NaW2O4 (sodium tungsten oxide) (space group Fd-3m) by PBEsol (remark: doubtful: the cells may be in different spin or electronic states, so their differences needn't come from the stated change) => density of states within about 0.4 eV of the Fermi level 0.679 states/eV per atom
Pb3HfSn2S9 (space group Cmmm) by LDA (remark: doubtful) => density of states within about 0.4 eV of the Fermi level 0.285 states/eV per atom
HfTiVN3 (hafnium titanium vanadium nitride) (space group P-3m1) by r2SCAN => density of states within about 0.4 eV of the Fermi level 0.533 states/eV per atom
NbWSi4 (niobium tungsten silicide) (space group P2_1/m), (001) in-plane biaxial strain of +2.4%, no out-of-plane cell relaxation by PBE => density of states within about 0.4 eV of the Fermi level 0.269 states/eV per atom
WHf3O8 (tungsten hafnium oxide) (space group P2/m), with the lattice vectors of WRu3O8 by PBEsol => density of states within about 0.4 eV of the Fermi level 0.372 states/eV per atom
TaWMo2Se8 (tantalum tungsten molybdenum selenide) (space group Pmm2), (010) in-plane biaxial strain of +3%, no out-of-plane cell relaxation by GFN1-xTB (tight binding) => density of states within about 0.4 eV of the Fermi level 0.311 states/eV per atom, energy relative to the unstrained cell 18.17 meV/atom, mean in-plane stress, positive in tension 4.773 GPa
C1 Si11 (space group C222) by LDA => density of states within about 0.4 eV of the Fermi level 0.348 states/eV per atom
W5Mo2C7 (tungsten molybdenum carbide) (space group Cm), ε_[001] = +2.4%, uniaxial by PBE => density of states within about 0.4 eV of the Fermi level 0.180 states/eV per atom, energy relative to the unstrained cell 11.53 meV/atom, uniaxial stress, positive in tension 14.45 GPa
FeRu intermetallic (space group Pm-3m), biaxially strained by +2% in the (001) plane by r2SCAN => density of states within about 0.4 eV of the Fermi level 0.921 states/eV per atom, largest spin moment on one atom 2.917 μB
Ru2IrAg intermetallic (space group Pmm2), biaxially strained by -1% in the (001) plane by PBEsol => density of states within about 0.4 eV of the Fermi level 1.121 states/eV per atom, energy relative to the unstrained cell 4.076 meV/atom, mean in-plane stress, positive in tension -4.670 GPa
Ti3V3Al2C4 (space group P3m1) by PBEsol => density of states within about 0.4 eV of the Fermi level 0.434 states/eV per atom
Co3S4 (space group Fd-3m), -2% biaxial strain in the (001) plane by PBEsol => density of states within about 0.4 eV of the Fermi level 0.586 states/eV per atom, energy relative to the unstrained cell 7.738 meV/atom, mean in-plane stress, positive in tension -4.889 GPa
HfZrTiN3 (space group P3m1) by r2SCAN => density of states within about 0.4 eV of the Fermi level 0.343 states/eV per atom
MnNi intermetallic (space group Amm2) by PBEsol (remark: doubtful: the average over energy may be far from the value at the Fermi level itself, and can even change the other way) => density of states within about 0.4 eV of the Fermi level 1.270 states/eV per atom
MnFeP (manganese iron phosphide) (space group P4/nmm) by PBE => density of states within about 0.4 eV of the Fermi level 0.752 states/eV per atom, largest spin moment on one atom 2.909 μB; vs experiment: MnFeP (Pnma): ordered moment = 2.6 μB (for Mn)
Ge2 Ni5 Pt1 Si4 (space group Pm) by PBEsol => density of states within about 0.4 eV of the Fermi level 0.283 states/eV per atom